DFT results

Crystal, Space group, Case, measured, Functional, Volume [Å³/atom]
SnGe2, P-3m1, -, -, PET-OMat-S (machine-learned potential), 28.0
CdBe4SSe4, I-4m2, -, -, GGA-PBEsol, 18.2
Cu2ZnGeSe4, I-4, -, Cu2ZnGeSe4 (I-42m): volume 21.73 Å³/atom (diffraction), r²SCAN, 21.8
Rb2TiBrCl5, I4mm, -, -, PET-OMAD-S (machine-learned potential), 27.8
In6NP4As, P3m1, at 1 GPa, -, r2SCAN+D4, 23.9
NiSnF6, R-3, -, volume 13.18 Å³/atom (diffraction), GGA-PBEsol, 13.0
Sc2InN3, Cmcm, -, -, PET-OMat-S (machine-learned potential), 12.0
Ti6HfNb2In3, Cmmm, -2.4% (001) biaxial strain, -, HSE06, 18.3
RhTeS2, C2/m, +1.6% biaxial strain in the (001) plane, -, HSE06, 21.4
Mo2IrRh, P4/mmm, -, -, MACE-MPA-0 (machine-learned potential), 14.9
Zn3Ga, I4/mmm, -, -, HSE06, 15.9
ZnHg2Cu3, P-3m1, -, -, PET-OMat-S (machine-learned potential), 15.6
MgHgSn2As3P, P1, +1.5% biaxial strain in the (001) plane, -, GGA-PBEsol, 27.3
ZrAu, Cmcm, -, -, HSE06, 20.3
MgYAuGa, F-43m, uniaxial strain ∥ [110]: -1%, -, r²SCAN, 20.3
K2HfH6, P-62m, -, -, MS2, 12.4